First-principles data

cubic barium zirconate, based on the r2SCAN crystal structure; r2SCAN0; calculated lowest direct bandgap: 6.11 eV [observed: smallest direct gap = 4.89 eV (cubic perovskite, UV-visible transmittance)]
orthorhombic cadmium antimonide (CdSb) in Pbca, no. 61; HSE06; calculated lowest direct bandgap: 0.79 eV
monoclinic NaSb (sodium antimonide) in P2₁/c, no. 14, r2SCAN+rVV10 optimized structure; r2SCAN0; calculated lowest direct bandgap: 1.89 eV [observed: band gap = 0.82 eV]
orthorhombic perovskite strontium plumbate, based on the r2SCAN crystal structure; DD-RSH-CAM with spin-orbit coupling; calculated lowest direct bandgap: 1.77 eV [observed: band gap = 1.76 eV (optical)]
monoclinic cesium bismuth telluride (CsBi₄Te₆) in C2/m, no. 12; r2SCAN, corrected for spin-orbit coupling; calculated lowest direct bandgap: 0.15 eV [observed: band gap = 0.1 eV (powder, 295 K, infrared diffuse reflectance)]
CuFeSe2 in P-42m, on the r2SCAN structure; mTASK; calculated lowest direct bandgap: 1.18 eV
orthorhombic Cs₂MgGe₃Se₈ in P2₁2₁2₁, no. 19; PBE; calculated lowest direct bandgap: 1.55 eV [observed: band gap = 2.04 eV (orthorhombic)]
wurtzite-derived zinc silicon nitride, based on the r2SCAN crystal structure; G0W0 from r2SCAN; calculated lowest direct bandgap: 5.55 eV
defect chalcopyrite mercury thiogallate in I4̄, no. 82, based on the r2SCAN crystal structure; G0W0 from r2SCAN; calculated lowest direct bandgap: 2.99 eV [observed: smallest direct gap = 2.85 eV (single crystal, 300 K, approximate, onset of direct transitions, Schottky barrier photosensitivity spectrum)]
Na2Te in Fm-3m, on the r2SCAN+rVV10 structure; LC-ωPBE; calculated lowest direct bandgap: 7.33 eV
hexagonal Hg₃AsS₄Cl in P6₃mc, no. 186, based on the r2SCAN crystal structure; G0W0 from r2SCAN; calculated lowest direct bandgap: 3.11 eV
antifluorite magnesium silicide, based on the r2SCAN crystal structure; r2SCANh; calculated lowest direct bandgap: 2.88 eV [observed: smallest direct gap = 2.17 eV]
AlCl3 in C2/m; PBE0; calculated lowest direct bandgap: 7.76 eV
rutile magnesium fluoride in P4₂/mnm, no. 136, based on the r2SCAN crystal structure; DD-RSH-CAM; calculated lowest direct bandgap: 14.24 eV [observed: band gap = 12.4 eV (reflectance)]
orthorhombic RbCuZrSe₃ (rubidium copper zirconium selenide) in Cmcm, no. 63; B3LYP; calculated lowest direct bandgap: 1.52 eV [observed: band gap = 0.95 eV (diffuse reflectance)]
m-hafnium oxide, based on the r2SCAN crystal structure; mTASK; calculated lowest direct bandgap: 5.78 eV [observed: smallest direct gap = 5.61 eV (monoclinic, powder, 300 K, diffuse reflectance)]
iridarsenite (iridium diarsenide); r2SCAN-L; calculated lowest direct bandgap: 1.00 eV
monoclinic hydrogen trititanate (Ti₃O₅(OH)₂) in C2/m, no. 12, r2SCAN+rVV10 optimized structure; B3LYP; calculated lowest direct bandgap: 5.08 eV [observed: Ti3O5(OH)2 (layered trititanate, C2/m): band gap = 3.65 eV (nanostructure, UV-vis diffuse reflectance)]
LBO (lithium triborate); B3LYP; calculated lowest direct bandgap: 8.55 eV [observed: band gap = 7.78 eV (298 K, direct)]
wurtzite-stannite copper cadmium germanium sulfide in Pmn2₁, no. 31; BLYP; calculated lowest direct bandgap: 0.05 eV [observed: band gap = 2.05 eV (orthorhombic wurtzite-like, quoted from earlier experiment)]
BaCuTeF in P4/nmm; PBE; calculated lowest direct bandgap: 0.99 eV [observed: band gap = 2.3 eV (P4/nmm, 298 K, bulk)]
monoclinic Na₂CdGe₂S₆ in Cc, no. 9; LDA; calculated lowest direct bandgap: 2.16 eV
rutile manganese(II) fluoride in P4₂/mnm, no. 136, r2SCAN+U relaxed structure; r2SCAN0; calculated lowest direct bandgap: 6.11 eV [observed: band gap = 9.0 eV (rutile)]
monoclinic sodium trititanate (Na₂Ti₃O₇) in P2₁/m, no. 11; r2SCANh; calculated lowest direct bandgap: 4.54 eV [observed: optical gap = 3.7 eV (pristine, undoped, UV-vis diffuse reflectance)]
tetragonal gold(I) iodide (AuI) in P4₂/ncm, no. 138; HSE06; calculated lowest direct bandgap: 3.51 eV
chalcopyrite silver aluminum selenide; r2SCAN0; calculated lowest direct bandgap: 3.37 eV [observed: band gap = 2.55 eV]
FeTe2O5Br in P21/c; r2SCANh; calculated lowest direct bandgap: 2.62 eV
orthorhombic CsSmGeSe₄ in P2₁2₁2₁, no. 19; BLYP (remark: 4f levels left out); calculated lowest direct bandgap: 1.56 eV [observed: band gap = 2.2 eV]
monoclinic sodium hexatitanate (Na₂Ti₆O₁₃) in C2/m, no. 12, based on the r2SCAN crystal structure; LC-ωPBE; calculated lowest direct bandgap: 10.10 eV [observed: band gap = 3.5 eV (powder)]
KLuW2O8 in C2/c; B3LYP; calculated lowest direct bandgap: 5.38 eV
hexagonal RbSc(SeO₃)₂ in P6₃mc, no. 186; r2SCAN0; calculated lowest direct bandgap: 7.11 eV [observed: optical gap = 4.9 eV (298 K, UV-vis diffuse reflectance)]
Cs2AgBiCl6 double perovskite in Fm-3m; MS2; calculated lowest direct bandgap: 2.98 eV